Calculated properties

PBE predicts that zinc-blende aluminium phosphide (#216) ((001)-plane biaxial strain: -4.5%) has a volume of 19.8 Å³/atom. PBEsol gives cubic rhenium trioxide (#221) ((001)-plane biaxial strain: +1.2%) a volume of 13.4 Å³/atom. Experiment gives unstrained ReO3 (Pm-3m) a volume of 13.02 Å³/atom (diffraction). PBEsol gives Li5Mg3 (#65) a volume of 19.9 Å³/atom. PBEsol gives MoSi2-type TaNi2 a volume of 12.8 Å³/atom. Experimentally, it has a volume of 13.23 Å³/atom (diffraction). PBE predicts that ZrWN (P3m1) has a volume of 14.1 Å³/atom. PET-OMat-S+D3(BJ) (machine-learned potential) predicts that wurtzite silicon carbide ((10-10)-plane biaxial strain: -2.25%) has a volume of 9.9 Å³/atom. In the lab, unstrained SiC (P63mc) shows a volume of 10.34 Å³/atom (diffraction). PET-OMAD-S (machine-learned potential) gives zinc-blende cadmium sulphide (#216) a volume of 24.7 Å³/atom. In experiments on CdS (F-43m), the volume is 24.81 Å³/atom (diffraction). PBEsol predicts that BAl2P2As (I-4m2) has a volume of 18.0 Å³/atom. PBEsol gives Li3Cu (#221) a volume of 14.7 Å³/atom. PBEsol gives P-Ti3AlC a volume of 14.2 Å³/atom. EAM (force field) gives D022 titanium trialuminide (uniaxially strained by +1.6% along [001]) (remark: doubtful: it relaxed to a cell whose proportions differ from the given one's by over 8%) a volume of 16.8 Å³/atom. LDA predicts that CsCl-type MgY has a volume of 25.5 Å³/atom. Measurements on it find a volume of 27.65 Å³/atom (diffraction). PET-MAD-S 1.6 (machine-learned potential) gives magnesium metasilicate (#167) a volume of 10.5 Å³/atom. Measurements on MgSiO3 (Pbca) find a volume of 10.39 Å³/atom (diffraction). PBEsol gives β1-Cu3Al (#225) a volume of 12.0 Å³/atom. PBE predicts that In (I4/mmm) (at 0.5 GPa) has a volume of 27.1 Å³/atom. In the lab, In (I4/mmm) at ambient pressure shows a volume of 26.14 Å³/atom (diffraction). r²SCAN gives tantalum metal (#229) (at 8 GPa) a volume of 17.5 Å³/atom. In experiments on Ta (Im-3m) at ambient pressure, the volume is 18.01 Å³/atom (diffraction). WC gives quartz (silicon dioxide) (#152) a volume of 12.3 Å³/atom. In experiments on it, the volume is 12.56 Å³/atom (298 K, diffraction). PET-OMat-S (machine-learned potential) gives Cr3Si-type Mo3Al a volume of 15.3 Å³/atom. PBE+D3(BJ) gives CuAu-ordered GaAlAs2 (P-4m2) a volume of 23.0 Å³/atom. r²SCAN gives Sr2HgN2 (#139) a volume of 20.4 Å³/atom. LDA gives NaMgAs (#129) ((001)-plane biaxial strain: -2%) a volume of 21.2 Å³/atom. Experimentally, unstrained NaMgAs (P4/nmm) has a volume of 23.26 Å³/atom (diffraction). PBEsol predicts that NaGe2 (#164) has a volume of 23.3 Å³/atom. LDA gives HgZn2S3 (#156) a volume of 20.4 Å³/atom. CHGNet 0.3.0 (machine-learned potential) predicts that rock-salt indium monotelluride has a volume of 31.1 Å³/atom. Measurements on it find a volume of 29.22 Å³/atom (diffraction).